DFT results

orthorhombic AlBN2 in Pmmn, #59, 3 GPa
functional: rev-vdW-DF2
calculated min. direct gap: 3.772 eV

monoclinic HfSnS4 in P2/m, #10
functional: HSE06
calculated min. direct gap: 1.627 eV

alpha-NaN3, 6 GPa
functional: GW (G₀W₀@PBE)
calculated min. direct gap: 8.086 eV

monoclinic Y3AlO6 in Cm, #8, 4 GPa
functional: LDA
calculated min. direct gap: 3.926 eV

rhombohedral MgZn5O6 in R3, #146, under biaxial strain of +1% in the (0001) plane
functional: vdW-DF-cx
calculated min. direct gap: 1.220 eV

trigonal Mg3Zn2CdTe6 in P31m, #157
functional: HSEsol
calculated min. direct gap: 2.196 eV

monoclinic GaAl7As4Sb4 in Cm, #8
functional: HSE06@PBE
calculated min. direct gap: 1.125 eV

monoclinic ZnGeN2 in P21/c, #14
functional: LDA
calculated min. direct gap: 1.703 eV
experimental value: ZnGeN2 (beta-NaFeO2-type orthorhombic, Pna21): band gap 3.4 eV (powder, UV-vis diffuse reflectance)

tetragonal TaVO5 in I4mm, #107
functional: PBE
remark: doubtful: the gap is so narrow that the bands may be crossed or inverted
calculated min. direct gap: 0.132 eV

rhombohedral InGaO3 in R32, #155, under biaxial strain of -0.75% in the (10-10) plane
functional: HSE06@PBE
calculated min. direct gap: 3.089 eV
experimental value: unstrained InGaO3 (β-Ga2O3 type, C2/m): band gap 3.3 eV (approximate)

4H-SiC, under biaxial strain of -0.8% in the (0001) plane
functional: PBE0
calculated min. direct gap: 5.290 eV
experimental value: unstrained SiC (cubic, F-43m): smallest direct gap 6.0 eV (300 K)

B1 CaTe, +2% strain along [001], no Poisson relaxation
functional: HSE06@PBE
calculated min. direct gap: 3.559 eV

orthorhombic GeHfO3 in Amm2, #38
functional: PBEsol
calculated min. direct gap: 2.971 eV

GaAlBN3 in P3m1
functional: PBE
calculated min. direct gap: 3.361 eV

TlGa2AlP4 in Pm
functional: HSE06@PBE
calculated min. direct gap: 1.374 eV

hexagonal MoSn2 in P6422, #181
functional: r2SCAN
calculated min. direct gap: 0.466 eV